Simulation summary

- beta-quartz SiO₂, uniaxial strain ε = +2.4% along [0001]: M05-2X theoretical energy band gap 10.65 eV [lab value: unstrained SiO2 (quartz, P3121): band gap = 9.0 eV (approximate)]
- tetragonal Bi₃Ba₆O₂ [I4/mmm, no. 139]: AM05 N(E) within ~0.4 eV of EF 0.686 states/eV per atom
- Ag4TeF2 [I4/mmm]: HSE06+D3 crystallographic density Dx 5.869 g/cm³, mean nearest-neighbor separation 2.292 angstrom, unit cell dimension a 5.268 angstrom, unit-cell edge length c 12.18 angstrom, average Te-site bond length (6 nearest neighbors) 2.622 angstrom
- orthorhombic CoHfSi [Pnma, no. 62], -1% isotropic strain within the (010) plane: DFT (r2SCAN) volume per atom 14.0 A^3/atom
- tetragonal Ga₂AgIr₄Fe [P4/mmm, no. 123]: MACE-MPA-0 (machine-learned potential) (remark: doubtful: it relaxed to a cell whose proportions differ from the given one's by over 8%) arithmetic mean of the Voigt and Reuss shear moduli 53.84 GPa, VRH Young's modulus 149.6 GPa, elastic stiffness coefficient c11 311.9 GPa, elastic stiffness coefficient c12 158.5 GPa, elastic stiffness coefficient c13 216.7 GPa, elastic stiffness coefficient c33 226.9 GPa
- cubic Cu₃Mg₃P₄ [P-43m, no. 215]: DFT (PBEsol) ΔEf -0.21 eV atom⁻¹
- hexagonal Sc₅Ge₃ [P6₃/mcm, no. 193], -3% isotropic strain within the (0001) plane: DFT-LDA (remark: doubtful: the average over energy may be far from the value at the Fermi level itself, and can even change the other way) N(E) within ~0.4 eV of EF 0.642 states/eV per atom
- monoclinic PdTeO₃ [P2₁/m, no. 11], -1% isotropic strain within the (001) plane: evGW0@PBEsol theoretical energy band gap 1.45 eV
- hexagonal IrCaO₃ [P6₃22, no. 182]: DFT (PBEsol) volume per atom 13.4 A^3/atom [lab value: IrCaO3 (Cmcm): volume = 11.34 Å³/atom (298 K, diffraction)]
- monoclinic MnCdS₂ [Cm, no. 8], +1% isotropic strain within the (100) plane: hybrid DFT (HSE06) theoretical energy band gap 2.70 eV [lab value: unstrained Mn0.5Cd0.5S (alloy): optical gap = 2.24 eV (powder, direct-gap plot, (αhν)^2, diffuse reflectance Tauc plot)]
- PtNO2F6 [Cmmm], at 4 GPa: r2SCAN+D3(BJ) first-shell O bond distance (max.) 1.130 angstrom, relative volume variation -9.496 %
- cubic Li₄HF₃ [Pm-3m, no. 221], uniaxial strain ε = -0.75% along [111]: DFT (r2SCAN) (remark: doubtful: the differences between the cells may be largely numerical noise or rounding) average electron effective mass 1.33 m₀